Calculated properties

compound, symmetry, system, method, result, expt.
Ca2V2Ta2O9, P-3c1, -, PBE+U, a-axis lattice constant 5.533 angstrom; length of lattice vector c 14.32 angstrom, -
Pb3ZrTi2O9, Cmmm, at 2 GPa, r²SCAN, a-axis lattice constant 5.655 angstrom; lattice parameter b 16.94 angstrom; length of lattice vector c 4.018 angstrom; crystallographic density D_x 8.217 g/cc; ⟨d_NN⟩ 2.086 angstrom; min. O–1NN distance 1.898 angstrom, -
HfSeTe, P3m1, -, PBE+D3(BJ), a-axis lattice constant 3.784 angstrom; length of lattice vector c 19.14 angstrom; crystallographic density D_x 8.084 g/cc; ⟨d_NN⟩ 2.757 angstrom; min. Hf–1NN distance 2.658 angstrom; distance from hafnium to the furthest atom in its first coordination sphere 2.877 angstrom, -
TiWVC2, R3m, under biaxial strain of +1.2% in the (0001) plane, r²SCAN, a-axis lattice constant 3.047 angstrom; length of lattice vector c 21.11 angstrom; crystallographic density D_x 9.002 g/cc; ⟨d_NN⟩ 2.101 angstrom; min. W–1NN distance 2.087 angstrom; distance from tungsten to the furthest atom in its first coordination sphere 2.087 angstrom, -
Ba2ScTaO6, Pmm2, under uniaxial strain of -1.5% in the [100] direction, r²SCAN, a-axis lattice constant 4.042 angstrom; lattice parameter b 8.350 angstrom; length of lattice vector c 4.151 angstrom; crystallographic density D_x 7.070 g/cc; ⟨d_NN⟩ 2.148 angstrom; min. Ba–1NN distance 2.782 angstrom, -
PbSb2O6-type SrSb2O6, P-31m, -2% uniaxial strain along [0001], PBEsol, a-axis lattice constant 5.322 angstrom; length of lattice vector c 5.272 angstrom; crystallographic density D_x 5.486 g/cc; ⟨d_NN⟩ 2.063 angstrom; min. O–1NN distance 2.006 angstrom; distance from oxygen to the furthest atom in its first coordination sphere 2.006 angstrom, "unstrained SrSb2O6 (P-31m): a = 5.272, c = 5.366 Å (294 K, diffraction)"
KBaFeO3, Cmce, -, PBE+U, a-axis lattice constant 5.897 angstrom; lattice parameter b 11.67 angstrom; length of lattice vector c 12.92 angstrom, "a = 5.804, b = 11.528, c = 12.776 Å (diffraction, on the paper's own axes)"
NbNiSi, F-43m, under biaxial strain of -0.75% in the (111) plane, LDA, a-axis lattice constant 5.553 angstrom; crystallographic density D_x 6.969 g/cc; ⟨d_NN⟩ 2.398 angstrom; min. Si–1NN distance 2.396 angstrom; distance from silicon to the furthest atom in its first coordination sphere 2.430 angstrom; strain perpendicular to the (111) plane 0.718 %, -